Q: What does AFQMC on cohesion (with the RPA's size correction) give for Ag2MgSnS4 (P-42m)?
A: The E_coh (AFQMC) is 3.52 eV/atom and the fraction of the cohesive energy due to electron correlation is 42 %.

Q: What does AFQMC on cohesion (with the RPA's size correction) give for Be2SiO4 (I-42d)?
A: The E_coh (AFQMC) is 6.27 eV/atom and the fraction of the cohesive energy due to electron correlation is 27 %.

Q: What does AFQMC on cohesion (with the RPA's size correction) give for TlAg2AsS4 (I-42m)?
A: The E_coh (AFQMC) is 3.15 eV/atom and the fraction of the cohesive energy due to electron correlation is 55 %.

Q: What does AFQMC on cohesion (with the RPA's size correction) give for Ba4SnC3 (C2/m)?
A: The E_coh (AFQMC) is 4.42 eV/atom and the fraction of the cohesive energy due to electron correlation is 38 %.

Q: What does AFQMC on cohesion (with the RPA's size correction) give for delafossite AgAlO2 (R-3m)?
A: The E_coh (AFQMC) is 5.17 eV/atom and the fraction of the cohesive energy due to electron correlation is 39 %.

Q: What does AFQMC on cohesion (with the RPA's size correction) give for Mg2Sc3ZrON5 (Pm)?
A: The E_coh (AFQMC) is 6.06 eV/atom and the fraction of the cohesive energy due to electron correlation is 38 %.

Task: estimate the AFQMC on cohesion (with the RPA's size correction) result for Be2SiON2 (Cmc2_1).
Answer: E_coh (AFQMC) 5.97 eV/atom and fraction of the cohesive energy due to electron correlation 30 %

Q: What does AFQMC on cohesion (with the RPA's size correction) give for MgAlAsTe (P3m1)?
A: The E_coh (AFQMC) is 3.30 eV/atom and the fraction of the cohesive energy due to electron correlation is 44 %.

Q: What does AFQMC on cohesion (with the RPA's size correction) give for B2CO (Pmn2_1)?
A: The E_coh (AFQMC) is 6.61 eV/atom and the fraction of the cohesive energy due to electron correlation is 27 %.

Q: What does AFQMC on cohesion (with the RPA's size correction) give for SrAg2As2O7 (C2)?
A: The E_coh (AFQMC) is 4.26 eV/atom and the fraction of the cohesive energy due to electron correlation is 48 %.

Task: estimate the AFQMC on cohesion (with the RPA's size correction) result for Zr(HPO4)F2 (P2).
Answer: E_coh (AFQMC) 5.58 eV/atom and fraction of the cohesive energy due to electron correlation 33 %

Task: estimate the AFQMC on cohesion (with the RPA's size correction) result for In2TeS4 (I4/m).
Answer: E_coh (AFQMC) 3.30 eV/atom and fraction of the cohesive energy due to electron correlation 53 %

Task: estimate the AFQMC on cohesion (with the RPA's size correction) result for AgBr (P-421m).
Answer: E_coh (AFQMC) 2.62 eV/atom and fraction of the cohesive energy due to electron correlation 43 %
Experiment gives AgBr (Fm-3m) a cohesive energy of 2.55 eV per atom.

Q: What does AFQMC on cohesion (with the RPA's size correction) give for Mg3ZnO4 (I4/mmm)?
A: The E_coh (AFQMC) is 4.81 eV/atom and the fraction of the cohesive energy due to electron correlation is 33 %.

Task: estimate the AFQMC on cohesion (with the RPA's size correction) result for ZnGaPS (R3m).
Answer: E_coh (AFQMC) 3.46 eV/atom and fraction of the cohesive energy due to electron correlation 42 %

Q: What does AFQMC on cohesion (with the RPA's size correction) give for MgB2O4 (C2/c)?
A: The E_coh (AFQMC) is 6.31 eV/atom and the fraction of the cohesive energy due to electron correlation is 28 %.

Task: estimate the AFQMC on cohesion (with the RPA's size correction) result for gamma-B.
Answer: E_coh (AFQMC) 5.95 eV/atom and fraction of the cohesive energy due to electron correlation 27 %
Experiment gives B (phase not stated) a cohesive energy of 565 kJ/mol (enthalpy of atomization).

Q: What does AFQMC on cohesion (with the RPA's size correction) give for ZnMo2O7 (R-3)?
A: The E_coh (AFQMC) is 5.20 eV/atom and the fraction of the cohesive energy due to electron correlation is 56 %.

Task: estimate the AFQMC on cohesion (with the RPA's size correction) result for SrCd2Te2O7 (C2).
Answer: E_coh (AFQMC) 3.86 eV/atom and fraction of the cohesive energy due to electron correlation 54 %

Q: What does AFQMC on cohesion (with the RPA's size correction) give for YCuTeS (P3m1)?
A: The E_coh (AFQMC) is 4.70 eV/atom and the fraction of the cohesive energy due to electron correlation is 37 %.

Q: What does AFQMC on cohesion (with the RPA's size correction) give for Sc2O3 (R-3c)?
A: The E_coh (AFQMC) is 7.08 eV/atom and the fraction of the cohesive energy due to electron correlation is 30 %.
When Sc2O3 (Ia-3) is measured, the cohesive energy is 7.03 eV per atom (with the zero-point motion left in, extrapolated to 0 K, from enthalpies of formation and atomisation).

Task: estimate the AFQMC on cohesion (with the RPA's size correction) result for LiHgO (I4/mmm).
Answer: E_coh (AFQMC) 2.82 eV/atom and fraction of the cohesive energy due to electron correlation 50 %

Task: estimate the AFQMC on cohesion (with the RPA's size correction) result for HgAuBr3 (Cm).
Answer: E_coh (AFQMC) 1.99 eV/atom and fraction of the cohesive energy due to electron correlation 55 %

Q: What does AFQMC on cohesion (with the RPA's size correction) give for RaTe3 (P-421m)?
A: The E_coh (AFQMC) is 3.21 eV/atom and the fraction of the cohesive energy due to electron correlation is 53 %.